First-principles data

r2SCAN+rVV10 gives Br2 Nb1 Se2 in P1̄, No. 2 a DOS effective mass of electrons mde of 2.72 m₀, an effective electron mass mn* in the direction of lowest mass of 0.60 m₀, a largest principal value of the conduction-band effective mass tensor of 5.27 m₀, a vertical energy gap from the conduction band edge to the next band up of 0.79 eV, a DOS effective mass md* for holes of 3.72 m₀ and a smallest principal effective mass of holes of 1.05 m₀.

r2SCAN+rVV10 gives Cu1 K2 Rb1 S2 in C2/c, No. 15 a ρ of 2.60 g cm⁻³, an energy above the lowest-energy combination of other phases of 0 meV atom⁻¹ and an E_coh per atom of 3.23 eV atom⁻¹.

GGA-PBEsol gives La1 Pt2 Zn2 in I4/mmm, No. 139 a formation energy from the elements of -0.77 eV atom⁻¹.

the learned potential PET-MAD, at its own relaxed structure and not DFT's gives C1 Hf4 Ti2 in P3̄m1, No. 164 an equilibrium volume predicted by a machine-learned interatomic potential of 18.38 Å³/atom, a MLIP formation energy (MLIP-relaxed structures) of -0.310 eV atom⁻¹ and an energy relative to competing phases from a machine-learning potential at its own optimized geometries of 21 meV atom⁻¹.

r2SCAN+rVV10 predicts that niobium diantimonide (NbSb₂) in C2/m, No. 12 has a ρ of 8.22 g cm⁻³, an E_coh per atom of 4.46 eV atom⁻¹ and a Fermi-level density of states of 0.119 per eV per atom. When it is measured, the density is 8.22 g/cm³ (monoclinic).

r2SCAN, harmonic predicts that LaAu2Si2 in I4/mmm (element: Au) has a minimum optical phonon frequency at q = 0 (r2SCAN, imaginary given as negative) of 56 cm⁻¹, a highest zone-centre mode frequency from r²SCAN, neglecting LO–TO splitting of 406 cm⁻¹, a lowest cell-doubling phonon frequency (r2SCAN, negative if imaginary) of 49 cm⁻¹, a r2SCAN most negative phonon frequency (0 if no imaginary modes) of 0 cm⁻¹, an upper limit of the r2SCAN phonon spectrum of 406 cm⁻¹ and a first moment of the normalized r2SCAN phonon density of states of 156 cm⁻¹.

GGA-PBEsol gives Al1 Li2 Sb1 in F4̄3m, No. 216 a magnetic moment of 0.00 μ_B/atom.

r²SCAN gives LiZnN in F-43m a mean atomic volume of 9.6 Å³/atom. When it is measured, the volume is 9.67 Å³/atom (diffraction).

r²SCAN predicts that F2 P3 Sn5 in R3̄m, No. 166 has a magnetic moment of 0.00 μ_B/atom.

r2SCAN+rVV10, for the best-conducting or the mean polarisation predicts that beta-brass (CuZn) has an energy of the first plasmon for the polarisation of highest conductivity or averaged over polarisations of 2.53 eV.

r²SCAN gives F2 O8 P3 Sc1 in P1, No. 1 a modulus of volume elasticity of 35 GPa, a modulus of elasticity in shear of 22 GPa and a Young modulus of 54 GPa.

r²SCAN predicts that Dy1 Nb1 O6 Pb2 in R3, No. 146 (remark: 4f moments left out) has a magnetic moment of 0.00 μ_B/atom.

r²SCAN gives As1 Cs1 P2 Rb1 in Fmmm, No. 69 a DOS effective mass of electrons mde of 1.876 m₀, an effective electron mass mn* in the direction of lowest mass of 0.46 m₀, a largest principal value of the conduction-band effective mass tensor of 4.36 m₀, a vertical energy gap from the conduction band edge to the next band up of 0.64 eV, a DOS effective mass md* for holes of 0.845 m₀ and a smallest principal effective mass of holes of 0.529 m₀.

HSE predicts that Se7 Zn2 in C2, No. 5 has a computed bandgap energy of 1.56 eV.

r²SCAN predicts that palladium hydride (PdH) in R3m, No. 160 has a magnetic moment of 0.00 μ_B/atom.

HSE predicts that Cs2 Hf2 K1 S10 Sc3 in C2/m, No. 12 has a computed direct band gap of 3.03 eV.

r²SCAN predicts that Cu4 Pd1 Sc1 in F4̄3m, No. 216 has a ρ of 8.37 g cm⁻³, an energy above the lowest-energy combination of other phases of -28 meV atom⁻¹, an E_coh per atom of 4.30 eV atom⁻¹ and a Fermi-level density of states of 0.70 per eV per atom.

r2SCAN+rVV10 predicts that ordered TlI₀.₅Br₀.₅ in Amm2, No. 38 has a magnetic moment of 0.00 μ_B/atom.

rev-vdW-DF2 gives Bi1 Hg1 I1 O2 in P4mm, No. 99 a ρ of 7.97 g cm⁻³ and an energy above the lowest-energy combination of other phases of 52 meV atom⁻¹.

r2SCAN+rVV10 gives Be2 H8 K2 Sr1 in R3̄m, No. 166 a minimum optical phonon frequency at q = 0 of 64 cm⁻¹ and a wavenumber of the highest vibrational mode at the Brillouin zone center with TO–LO splitting of 1680 cm⁻¹.

PBE0 gives Ba1 Hf1 N2 in P4/nmm, No. 129 an Eg^PBE0 of 2.99 eV. In experiments on Ba1 Hf1 N2 (P4/nmm), the band gap is 2.17 eV (polycrystal, optical absorption edge).

crystal optics for second-harmonic generation (r2SCAN's bands, shifted to HSE06's gap) gives Cs2BeTiO4 in F-43m (wavelength: 1064) a birefringence value (Δn) at λ = 1064 nm of 0.000.

r²SCAN predicts that Li2 Mo1 O6 Te1 in R3, No. 146 has a ρ of 4.69 g cm⁻³, an energy above the lowest-energy combination of other phases of 61 meV atom⁻¹ and an E_coh per atom of 4.69 eV atom⁻¹. As measured, Li2 Mo1 O6 Te1 (P21/c) has a density of 4.548 g/cm³ (X-ray density, X-ray structure determination).

r2SCAN+D4 gives antimony oxybromide (SbOBr) in Ama2, No. 40 a mean atomic volume of 24.9 Å³/atom.

r²SCAN predicts that B4 La2 Ni3 Ru3 in P6/mmm, No. 191 has a ρ of 8.73 g cm⁻³, an E_coh per atom of 5.83 eV atom⁻¹ and a Fermi-level density of states of 0.637 per eV per atom.

phonons at Γ and the response to a field (r2SCAN+rVV10) predicts that Al1 O6 Sn2 Ta1 in R3, No. 146 (temperature: 300, carriers: holes, doping: 19) has an ε_static as supplied to AMSET of 13.3 and a polar phonon effective energy ħω_eff of 62 meV.

r²SCAN gives Cl1 Mg2 P1 in Pmc2₁, No. 26 a compression modulus of 37 GPa.

HSE predicts that C2 N2 O1 in Cmcm, No. 63 has a computed bandgap energy of 3.18 eV.

linear response in r2SCAN gives Au2 Lu1 Y1 in Fm3̄m, No. 225 an electron-phonon coupling constant λ (r2SCAN) of 0.55.

r2SCAN+rVV10 gives Cs2 Cu2 Te4 Ti1 in C222, No. 21 (temperature: 300) a r2SCAN Boltzmann-transport lattice thermal conductivity κl along the best-conducting direction at room temperature of 1.56 W/m-K, a lattice thermal conductivity along the least conductive direction at room temperature (BTE, r2SCAN) of 1.07 W/m-K, a κph anisotropy ratio (max/min, 300 K, r2SCAN-BTE) of 1.45, an isotope-pure κph at room temperature, averaged over directions (BTE, r2SCAN) of 1.37 W/m-K, a ⟨Γ/ω⟩ (phonon BTE, r2SCAN, 300 K) of 1.8 % and a wave-like tunneling fraction of the lattice thermal conductivity at room temperature from the Boltzmann transport equation with r2SCAN of 5 %.

r²SCAN gives Ca4 Ge6 Ni7 in Im3̄m, No. 229 a ρ of 6.05 g cm⁻³, an energy above the lowest-energy combination of other phases of 101 meV atom⁻¹, an E_coh per atom of 4.21 eV atom⁻¹ and a Fermi-level density of states of 0.39 per eV per atom.

an optimally tuned hybrid (PBE-based, with a spin-orbit correction) predicts that Hg2 I1 In1 Se3 in P2₁, No. 4 has a computed band gap indirectness (E_dir − Eg) from the optimally tuned hybrid of 0.00 eV.